Simulation summary

According to HSE06+D3(BJ), Ca<sub>3</sub>S<sub>4</sub>Sb<sub>2</sub>Te<sub>2</sub> (R-3m) (biaxially strained by +1.5% in the (0001) plane) has a calculated band gap of 1.24 eV.
At the HSE06 level, BiHf<sub>2</sub>NaO<sub>6</sub> (R3) shows a lattice constant a of 5.704 Å, a cell length c of 14.34 Å, a volumetric mass density of 8.442 g cm⁻³ and an average nearest-neighbor distance ⟨d<sub>NN</sub>⟩ of 2.110 Å.
According to HSE06, Al<sub>2</sub>In<sub>3</sub>SbTe<sub>6</sub> (C2/m) has a calculated band gap of 0.00 eV.
At the HSE06 level, C<sub>2</sub>CoSc (Amm2) shows an elastic Debye temperature θ<sub>D</sub> of 672.4 K.
According to PBEsol, Co<sub>2</sub>Si (P6<sub>3</sub>/mmc) (remark: without LO-TO splitting) has a maximum zone-center phonon frequency (no LO-TO splitting) of 430 cm-1.
According to r2SCAN+D3(BJ), Cs2AuI (R-3m) (remark: doubtful: it includes the strain energy of another functional's geometry) has a heat of formation of -1.10 eV/atom.
At the LDA level, AlAu<sub>2</sub>MgZn (P3m1) shows a DOS near E<sub>F</sub> (about ±0.2 eV) of 0.232 states/eV per atom.
According to r2SCAN+D4, AgGa<sub>2</sub>LiTe<sub>4</sub> (I-4) (+3.6% uniaxial deformation along [110]) has a calculated direct band gap of 1.481 eV.
At the PET-OMat-S (machine-learned potential) level, Co<sub>2</sub>FeRuSc<sub>2</sub>Zr<sub>2</sub> (I4mm) (biaxially strained by +2.4% in the (001) plane) (remark: without LO-TO splitting) shows a maximum zone-center phonon frequency (no LO-TO splitting) of 300 cm-1.
At the r2SCAN level, AlBaGaSe<sub>4</sub> (P4/nbm) shows a volume per atom of 29.3 A^3/atom.
At the HSE06+BSE level, BeO (Pm-3n) (at 10 GPa) shows a binding energy of the lowest zero-momentum exciton of 0.731 eV, an optical gap (lowest bright exciton) of 6.474 eV and a n(589 nm) with excitonic effects of 1.659. In experiments on BeO (hexagonal, P63mc) at ambient pressure, the refractive index is 1.719 (293 K). In experiments on BeO (wurtzite, P63mc) at ambient pressure, the exciton binding energy is 175 meV.
At the DD-PBE0+SOC level, ordered Sc<sub>0.4</sub>In<sub>0.4</sub>Ga<sub>0.2</sub>N (R-3m) shows a calculated direct band gap of 2.558 eV.
According to PBEsol, Pb3Sn2S3Se2 (R3m) has a shear modulus (VRH average) of 32.25 GPa, a VRH Young's modulus of 81.53 GPa, an elastic constant C<sub>11</sub> of 98.32 GPa, an elastic constant C<sub>12</sub> of 29.66 GPa, an elastic constant C<sub>13</sub> of 44.82 GPa and an elastic constant C<sub>33</sub> of 83.19 GPa.
According to DD-r2SCANH, CdZn3Se4 (P-4m2) (+1.5% biaxial strain in the (110) plane, other dimensions held) has a calculated direct band gap of 2.207 eV. In experiments on CdZn3Se4 (alloy, F-43m), the band gap is 2.46 eV (film, 15 K, photoluminescence).
At the r2SCAN level, HgMoO<sub>4</sub> (C2/c) (+2.4% uniaxial deformation along [100]) shows a calculated band gap of 2.41 eV.
At the MACE-MPA-0 (machine-learned potential) level, Co<sub>2</sub>HfZnZr (Imm2) (+2.25% uniaxial deformation along [010]) shows a volume per atom of 15.8 A^3/atom.
According to HSE06, Lu3GaN (Pm-3m) (remark: doubtful: it includes the strain energy of another functional's geometry) has a heat of formation of -1.04 eV/atom.
At the r2SCAN level, epsilon-Fe<sub>3</sub>N shows a net spin moment of 1.80 μB per atom. In the lab, it shows a saturation moment per atom of 1.5 μB (spontaneous magnetisation).
According to mBEEF, Cu<sub>3</sub>Li (R-3m) has a volume per atom of 11.5 A^3/atom.
At the PBEsol+SOC level, Cu<sub>6</sub>SbSn (Fm-3m) shows a DOS near E<sub>F</sub> (about ±0.2 eV) of 0.278 states/eV per atom.
At the PBEsol level, wurtzite BeS (P6<sub>3</sub>mc) (biaxially strained by -1% in the (0001) plane) shows a strain energy E<sub>s</sub> of 2.123 meV/atom and an average of the two in-plane principal stresses (tension taken as positive) of -2.414 GPa.
At the LDA level, Nb shows a DOS near E<sub>F</sub> (about ±0.2 eV) of 1.504 states/eV per atom and a Fermi velocity averaged over the Fermi surface of 5.698 10⁵ m/s.
At the HSE06 level, HfIn<sub>3</sub>Nb<sub>2</sub>Ti<sub>6</sub> (Cmmm) (biaxially strained by -1.2% in the (001) plane) shows a volume per atom of 18.5 A^3/atom.
At the N12 level, ordered Cd<sub>0.6</sub>Hg<sub>0.4</sub>S<sub>0.8</sub>Te<sub>0.2</sub> (Imm2) shows a volume per atom of 26.9 A^3/atom.